Relaxed structures from a DFT study of interstitial F in Ta3N5 (Cmcm)

They can include metastable forms and reference structures, such as a clean host or a free molecule. Learned potentials proposed many of the starting structures, and made any amorphous part.

A periodic cell (FN50Ta30, charge +5), relaxed in HSE06 with forces of up to 0.51 eV/Å left:
81
Lattice="0 -10.2616 0 0 0 10.2984 -9.6807 -5.1308 0" pbc="T T T"
Ta -7.788 -11.593 0.611
Ta -9.674 -6.461 0.589
Ta -5.838 -6.504 0.641
Ta -1.935 -6.505 0.636
Ta -3.882 -11.593 0.675
N -5.838 -12.204 0.789
N -7.772 -7.096 0.766
N -3.893 -7.094 0.761
N -0.014 -7.104 0.755
N -1.945 -1.937 0.781
N -9.672 -14.895 1.202
N -7.78 -9.756 1.2
N -3.917 -9.741 1.214
N -5.801 -4.62 1.245
N -1.878 -4.62 1.226
Ta -5.858 -13.326 2.452
Ta -1.923 -3.068 2.46
N -3.898 -2.36 2.518
N -7.761 -12.677 2.555
Ta -7.766 -8.253 2.56
Ta -0.024 -8.254 2.555
Ta -3.894 -8.23 2.558
N -1.954 -7.559 2.563
N -5.831 -7.523 2.575
N -0.027 -2.461 2.584
N -7.7 -9.812 3.918
N -3.87 -9.797 3.896
N -0.049 -9.797 3.928
F -6.356 -4.722 3.882
N -2.428 -4.683 3.975
N -3.746 -4.469 4.282
N -5.802 -12.436 4.434
Ta -3.881 -11.61 4.389
N -3.895 -7.213 4.416
N -7.783 -7.149 4.386
N -0.009 -7.097 4.36
N -1.987 -2.103 4.441
Ta -7.742 -11.662 4.511
Ta -0.029 -1.391 4.499
Ta -5.84 -6.682 4.61
Ta -1.925 -6.645 4.594
N -3.917 -3.82 5.354
Ta -7.728 -8.941 5.741
Ta -3.886 -8.937 5.781
Ta -0.058 -8.945 5.76
N -7.844 -13.446 5.935
N -9.626 -8.331 5.918
N -5.812 -8.253 5.872
N -1.973 -8.279 5.894
Ta -1.774 -3.736 5.915
Ta -5.992 -3.677 5.971
N -3.93 -10.88 6.271
N -7.712 -10.774 6.342
N -5.849 -5.601 6.286
N -1.815 -5.636 6.339
N -0.066 -0.513 6.343
N -5.736 -12.955 7.637
N -2.037 -2.68 7.615
N -7.737 -7.769 7.709
N -3.897 -7.834 7.703
N -0.038 -7.785 7.726
Ta -9.623 -7.1 7.746
Ta -7.847 -12.224 7.76
Ta -5.812 -7.072 7.758
Ta -1.963 -7.096 7.756
Ta -3.859 -12.071 7.872
N -7.796 -10.711 9.07
N -3.842 -10.671 9.105
N -9.673 -5.587 9.068
N -5.806 -5.576 9.088
N -2.026 -5.588 9.091
N -7.725 -13.39 9.498
N -5.835 -8.227 9.542
N -1.944 -8.24 9.548
N -0.047 -3.134 9.488
N -3.886 -3.095 9.57
Ta -7.776 -8.855 9.677
Ta -0.006 -8.854 9.677
Ta -3.894 -8.781 9.718
Ta -1.968 -3.759 9.69
Ta -5.802 -3.746 9.696

A periodic cell (FN50Ta30, charge +4, net moment 1 μB), relaxed in HSE06 with forces of up to 0.22 eV/Å left:
81
Lattice="0 -10.2616 0 0 0 10.2984 -9.6807 -5.1308 0" pbc="T T T"
Ta -7.786 -11.599 0.614
Ta -9.678 -6.474 0.588
Ta -5.831 -6.515 0.635
Ta -1.94 -6.514 0.63
Ta -3.877 -11.611 0.673
N -0.016 -7.109 0.75
N -5.837 -12.215 0.787
N -7.77 -7.097 0.762
N -3.89 -7.11 0.753
N -1.944 -1.953 0.788
N -9.674 -14.902 1.202
N -7.768 -9.759 1.199
N -3.929 -9.758 1.204
N -5.79 -4.631 1.248
N -1.875 -4.638 1.234
Ta -5.857 -13.336 2.465
N -7.766 -12.672 2.548
Ta -1.939 -3.082 2.495
N -3.903 -2.364 2.52
Ta -3.895 -8.258 2.561
Ta -0.028 -8.254 2.554
Ta -7.758 -8.248 2.57
N -1.959 -7.571 2.558
N -5.818 -7.522 2.567
N -0.023 -2.478 2.585
N -7.702 -9.802 3.913
N -3.882 -9.83 3.896
N -0.034 -9.789 3.929
F -6.427 -4.713 3.864
N -2.483 -4.684 3.976
N -5.831 -12.434 4.414
Ta -3.879 -11.659 4.421
N -3.884 -7.241 4.4
N -7.757 -7.135 4.379
N -0.021 -7.087 4.351
N -3.837 -4.48 4.389
N -1.958 -2.07 4.408
Ta -7.753 -11.65 4.514
Ta -0.01 -1.39 4.497
Ta -5.792 -6.63 4.595
Ta -1.943 -6.611 4.577
N -3.906 -3.656 5.456
Ta -7.733 -8.916 5.738
Ta -3.885 -8.944 5.759
Ta -0.051 -8.928 5.755
N -7.837 -13.424 5.937
N -9.642 -8.314 5.905
N -1.974 -8.279 5.897
N -5.804 -8.23 5.859
Ta -1.821 -3.744 5.885
Ta -5.957 -3.654 5.987
N -3.937 -10.874 6.288
N -7.712 -10.755 6.344
N -5.855 -5.586 6.287
N -1.77 -5.632 6.342
N -0.05 -0.501 6.345
N -2.018 -2.682 7.622
N -5.744 -12.939 7.659
N -7.733 -7.777 7.698
N -3.897 -7.835 7.702
N -0.034 -7.787 7.729
Ta -9.635 -7.111 7.724
Ta -5.808 -7.076 7.744
Ta -1.957 -7.104 7.744
Ta -7.838 -12.223 7.75
Ta -3.841 -12.091 7.865
N -7.795 -10.714 9.069
N -3.814 -10.687 9.099
N -5.804 -5.578 9.086
N -2.026 -5.592 9.089
N -0.002 -0.467 9.065
N -7.727 -13.396 9.497
N -1.942 -8.254 9.539
N -5.833 -8.236 9.531
N -0.041 -3.139 9.489
N -3.882 -3.11 9.571
Ta -7.773 -8.858 9.677
Ta -0.005 -8.867 9.673
Ta -3.891 -8.797 9.705
Ta -1.961 -3.765 9.703
Ta -5.803 -3.748 9.699

A periodic cell (FN50Ta30, charge +5), relaxed in DD-RSH-CAM with forces of up to 0.66 eV/Å left:
81
Lattice="0 -10.2616 0 0 0 10.2984 -9.6807 -5.1308 0" pbc="T T T"
Ta -7.788 -11.595 0.613
Ta -9.675 -6.461 0.589
Ta -5.839 -6.506 0.643
Ta -1.936 -6.506 0.638
Ta -3.883 -11.596 0.679
N -5.84 -12.208 0.793
N -7.774 -7.098 0.767
N -3.893 -7.098 0.76
N -0.015 -7.105 0.757
N -1.946 -1.938 0.784
N -9.674 -14.896 1.201
N -7.779 -9.757 1.2
N -3.917 -9.743 1.213
N -5.803 -4.623 1.244
N -1.88 -4.622 1.226
Ta -5.862 -13.331 2.454
Ta -1.923 -3.07 2.461
N -3.899 -2.364 2.52
N -7.763 -12.682 2.555
Ta -7.767 -8.256 2.559
Ta -0.027 -8.256 2.555
Ta -3.895 -8.233 2.558
N -1.955 -7.561 2.563
N -5.832 -7.524 2.575
N -0.027 -2.463 2.585
N -7.703 -9.813 3.918
N -3.87 -9.798 3.895
N -0.047 -9.797 3.928
F -6.323 -4.723 3.886
N -2.426 -4.682 3.978
N -3.74 -4.465 4.29
N -5.805 -12.436 4.433
Ta -3.881 -11.61 4.39
N -3.897 -7.209 4.413
N -7.783 -7.147 4.383
N -0.011 -7.098 4.357
N -1.985 -2.1 4.441
Ta -7.744 -11.662 4.51
Ta -0.029 -1.39 4.498
Ta -5.842 -6.678 4.609
Ta -1.925 -6.644 4.594
N -3.913 -3.818 5.357
Ta -7.728 -8.941 5.741
Ta -3.888 -8.935 5.779
Ta -0.059 -8.945 5.761
N -7.845 -13.446 5.934
N -9.623 -8.328 5.918
N -1.975 -8.276 5.893
N -5.813 -8.248 5.87
Ta -1.77 -3.736 5.916
Ta -5.992 -3.675 5.969
N -3.931 -10.878 6.271
N -7.715 -10.773 6.342
N -5.853 -5.599 6.284
N -1.808 -5.636 6.341
N -0.064 -0.511 6.343
N -5.735 -12.959 7.634
N -2.038 -2.68 7.613
N -7.736 -7.766 7.71
N -3.898 -7.832 7.703
N -0.038 -7.784 7.726
Ta -9.621 -7.097 7.746
Ta -7.849 -12.222 7.759
Ta -5.813 -7.068 7.758
Ta -1.964 -7.092 7.756
Ta -3.859 -12.069 7.87
N -7.798 -10.711 9.071
N -3.844 -10.673 9.106
N -9.673 -5.585 9.068
N -5.807 -5.576 9.089
N -2.025 -5.588 9.092
N -7.724 -13.389 9.496
N -5.836 -8.227 9.54
N -1.945 -8.24 9.547
N -0.047 -3.133 9.485
N -3.887 -3.095 9.57
Ta -7.777 -8.856 9.676
Ta -0.007 -8.853 9.676
Ta -3.895 -8.783 9.716
Ta -1.969 -3.76 9.69
Ta -5.802 -3.747 9.696

A periodic cell (FN50Ta30, charge +4, net moment 1 μB), relaxed in DD-RSH-CAM with forces of up to 0.17 eV/Å left:
81
Lattice="0 -10.2616 0 0 0 10.2984 -9.6807 -5.1308 0" pbc="T T T"
Ta -7.789 -11.6 0.614
Ta -9.676 -6.476 0.59
Ta -5.83 -6.514 0.638
Ta -1.94 -6.511 0.631
Ta -3.878 -11.614 0.677
N -0.018 -7.108 0.75
N -5.84 -12.219 0.79
N -7.768 -7.099 0.764
N -3.891 -7.114 0.751
N -1.944 -1.955 0.791
N -9.676 -14.904 1.199
N -7.769 -9.761 1.198
N -3.925 -9.76 1.202
N -5.793 -4.631 1.248
N -1.879 -4.636 1.235
Ta -5.863 -13.336 2.463
N -7.77 -12.676 2.544
Ta -1.935 -3.082 2.499
N -3.902 -2.369 2.521
Ta -7.76 -8.252 2.57
Ta -3.894 -8.262 2.559
Ta -0.03 -8.256 2.552
N -1.959 -7.57 2.557
N -5.817 -7.524 2.566
N -0.02 -2.477 2.585
N -7.711 -9.806 3.915
N -3.883 -9.831 3.894
N -0.03 -9.788 3.927
F -6.382 -4.72 3.863
N -2.474 -4.679 3.983
N -0.022 -7.09 4.347
N -5.833 -12.434 4.411
Ta -3.879 -11.661 4.424
N -3.888 -7.237 4.397
N -7.76 -7.137 4.375
N -3.821 -4.469 4.406
N -1.954 -2.064 4.404
Ta -7.753 -11.657 4.512
Ta -0.012 -1.386 4.498
Ta -5.801 -6.634 4.6
Ta -1.942 -6.608 4.579
N -3.892 -3.639 5.466
Ta -7.737 -8.915 5.739
Ta -3.885 -8.944 5.755
Ta -0.05 -8.93 5.753
N -7.836 -13.425 5.939
N -9.64 -8.307 5.908
N -1.976 -8.277 5.895
N -5.806 -8.229 5.858
Ta -1.819 -3.746 5.887
Ta -5.951 -3.654 5.978
N -3.935 -10.871 6.287
N -7.72 -10.755 6.341
N -5.856 -5.585 6.284
N -1.764 -5.633 6.344
N -0.047 -0.499 6.348
N -2.018 -2.682 7.623
N -5.747 -12.948 7.653
N -7.735 -7.774 7.702
N -3.9 -7.832 7.702
N -0.037 -7.786 7.728
Ta -9.633 -7.106 7.727
Ta -5.81 -7.073 7.744
Ta -1.959 -7.101 7.743
Ta -7.846 -12.221 7.75
Ta -3.842 -12.091 7.86
N -7.797 -10.713 9.068
N -3.821 -10.691 9.097
N -5.806 -5.58 9.084
N -2.026 -5.593 9.088
N -0.002 -0.464 9.069
N -7.727 -13.395 9.495
N -1.945 -8.252 9.537
N -5.834 -8.234 9.531
N -0.042 -3.138 9.489
N -3.885 -3.11 9.57
Ta -7.776 -8.86 9.677
Ta -0.007 -8.863 9.672
Ta -3.893 -8.798 9.702
Ta -5.804 -3.754 9.698
Ta -1.962 -3.768 9.703
